Simulation summary

Crystal, Space group, System, Theory, Remark, Result, experiment
cubic Ta3Ag, Pm-3n, -, HSE06, -, lowest zone-center optical phonon frequency (negative if imaginary) 56.07 1/cm, -
Mg6IrRh2Cu3, C2/m, at 6 GPa, HSE06, -, calculated bandgap 0.00 eV, -
CdB2GeO6, R-3, -, PBEsol, -, static εr 10.0, -
tetragonal HfAu2, I4/mmm, -, TPSS, -, density of states within about 0.2 eV of the Fermi energy 0.506 states/eV per atom; ⟨vF⟩ 2.919 10⁵ m/s, -
K2ThBr6, P-31m, -, PET-OMat-S+D3(BJ) (machine-learned potential), -, incompressibility 9 GPa, -
Ti6CSb, R-3, -, HSE06, -, ΔEf -0.50 eV atom⁻¹, -
rhombohedral CsSnSb, R3m, -, PBEsol, -, ΔEf -0.35 eV atom⁻¹, -
LiInSe2, P-4m2, -, PBEsol+SOC, -, calculated bandgap 1.03 eV, LiInSe2 (Pna21): band gap = 2.83 eV (298 K)
orthorhombic BaTeSeS, Pmm2, -, PET-OMAD-S (machine-learned potential), -, ω_max(Γ) of the simulation cell 183.9 1/cm, -
SiC, Cmmm, -, HSE06+D3(BJ), -, average volume per atom 14.1 Å3/atom, SiC (R3m): volume = 10.33 Å³/atom (diffraction)
cubic NaRbKSb, F-43m, -, HSEsol, -, CBM effective mass 0.10 m_0, -
Mo3Cu, Immm, on the lattice of Mo3Ag, HSE06, -, calculated bandgap 0.00 eV, -
MnCoNiTl, F-43m, on the lattice of MnCoNiSn, PBEsol+DMFT, -, largest screened d-shell local moment in the paramagnetic phase 3.671 μB; highest instantaneous on-site magnetic moment of the d electrons 3.800 μB, -
In2AlGaAs2Sb2, Pm, -, PBEsol, -, ΔEf -0.16 eV atom⁻¹, -
cubic VFeCoSi, F-43m, on the lattice of VFeCoGa, PBEsol, without LO-TO splitting, highest-frequency Γ mode without LO–TO splitting 317 1/cm, -
hexagonal BaPdP, P63/mmc, -, HSE06, -, density of states within about 0.2 eV of the Fermi energy 0.346 states/eV per atom; Voigt–Reuss–Hill shear modulus 29.10 GPa; Hill-averaged Young's modulus 76.91 GPa; C11 121.6 GPa; C12 76.59 GPa; C13 36.28 GPa, -